Zr$_4$SiC$_3$ (P6$_3$/mmc, no. 194), P interstitial ($\mathrm{P_{i}}$) / r2SCAN (remark: with one Si atom pushed out of its site) / volume change on inserting one P atom 4.7 Å^3
La$_2$Si$_5$ (Cmmm, no. 65) / r2SCAN+rVV10 / formation energy -0.41 eV per atom
AlB2-type yttrium diboride (P6/mmm, no. 191) / r2SCAN+rVV10 / cell volume per atom 12.1 Å³/atom [observed: volume 12.12 Å³/atom (diffraction)]
Pb$_8$Ge$_7$WF$_{48}$ (P-1, no. 2) / PBE0 / formation energy -2.57 eV per atom
lithium niobite (LiNbO$_2$) / HSE06 / cell volume per atom 9.4 Å³/atom [observed: volume 9.66 Å³/atom (diffraction)]
Fe$_5$Co$_2$ (R-3m, no. 166), (10-17) surface plane / r2SCAN / electron work function 4.92 eV
lanthanum tritelluride (Cmcm, no. 63), (010) surface plane / optB86b-vdW / surface energy σ 0.20 J/m2
Pa$_2$SnSb$_3$ (P-4m2, no. 115) / r2SCAN / net magnetization 0.00 Bohr magnetons per atom
Ta$_3$C (R-3m, no. 166) / r2SCAN / cell volume per atom 15.0 Å³/atom
Sr20Au7ScO32 (I-42m) / r2SCANh / calculated bandgap energy 2.84 eV
CdIn$_4$As$_4$Se (Pmn2$_1$, no. 31), (010) surface plane / r2SCAN / valence band maximum below the vacuum level 5.08 eV
KTbGeS$_4$ (P2$_1$, no. 4) / r2SCAN / cell volume per atom 25.7 Å³/atom [observed: volume 25.19 Å³/atom (298 K, diffraction)]
dittmarite-type KMnPO$_4$·H$_2$O, (110) surface plane / r2SCAN+U / surface energy σ 0.45 J/m2
(132) orthorhombic CeRu2CP surface (#63) / r2SCAN / surface energy σ 1.78 J/m2
Sc$_3$TiO$_6$ (P2$_1$/m, no. 11) / r2SCAN / largest site-resolved magnetic moment 0.61 μ_B / net magnetization 0.00 T / E(lowest non-FM order) − E(FM) -88 meV per magnetic atom
Ti$_6$GaSi (P-6m2, no. 187), (0001) surface plane / RPBE / ΔE$_{ads}$ of undissociated N$_2$ at the RPBE level -1.95 eV
Bi$_4$Te$_5$Se (C2/m, no. 12) / r2SCAN+rVV10 / crystal density 7.34 g/cm^3 / energy relative to the most stable decomposition products 101 meV atom⁻¹ / atomisation energy per atom 2.72 eV per atom
tetragonal Ag2MgSiTe4 (#82) / r2SCAN+rVV10 / average surface energy of the equilibrium crystal shape 0.44 J/m2 / flatness of the Wulff polyhedron 1 / elongation of the equilibrium morphology 1.13 / energy of formation for a particle 5 nanometres in size -0.197 eV per atom
Pd7TlGe2 (I4/mmm) / r2SCAN / crystal density 11.07 g/cm^3 / energy relative to the most stable decomposition products 12 meV atom⁻¹ / atomisation energy per atom 4.26 eV per atom / electronic DOS g(E$_F$) 0.29 per eV per atom
Hf3Zr2Ni2 (C2/m) / r2SCAN / net magnetization 0.00 Bohr magnetons per atom
CdZnTe$_2$ (I-42d, no. 122), H interstitial ($\mathrm{H_{i}}$) / r2SCAN+rVV10 / binding energy E$_b$ of one inserted H atom -1.93 eV / volume change on inserting one H atom 16.6 Å^3 / net spin moment change of the simulation cell after inserting one hydrogen atom 1 μ_B
Ga2Si2O7 (C2/c), (11-1) surface / r2SCAN / surface energy σ 0.88 J/m2
Zr$_{36}$F (P-3m1, no. 164), nonmagnetic calculation / r2SCAN / calculated bandgap energy 0.00 eV
Nb$_5$Pt$_3$ (P6$_3$/mcm, no. 193) / r2SCAN (remark: the magnetic order is undecided) / net magnetization 0.18 Bohr magnetons per atom
MS2-lithium monoboride, (0001) surface plane / r2SCAN / surface energy σ 0.18 J/m2
Ba8Ca8La8Bi7AsO48 (C2/m) / r2SCANh / calculated band gap including spin-orbit coupling 3.73 eV / crystal density 6.67 g/cm^3 / energy relative to the most stable decomposition products 25 meV atom⁻¹
V36Rh17GeC18 (P-6m2) / r2SCAN / bulk modulus 255 GPa
Bi$_{31}$CrO$_{32}$Se$_{16}$ (Cmm2, no. 35) / r2SCAN (remark: the magnetic order is undecided) / largest site-resolved magnetic moment 2.28 μ_B / net magnetization 0.02 T / E(lowest non-FM order) − E(FM) 0.0 meV per magnetic atom
Sc$_2$CuSi$_3$ (Fmmm, no. 69), (102) surface plane / r2SCAN / surface energy σ 1.29 J/m2
Zn2SnS4 (I-4) / r2SCAN / net magnetization 0.00 Bohr magnetons per atom
Na8Li9Fe4O16 (P1) / r2SCAN+U / shear modulus G 36 GPa / E 89 GPa
orthorhombic zinc germanium nitride / DD-r2SCANH with spin-orbit coupling / calculated bandgap energy 3.63 eV [observed: band gap 3.2 eV]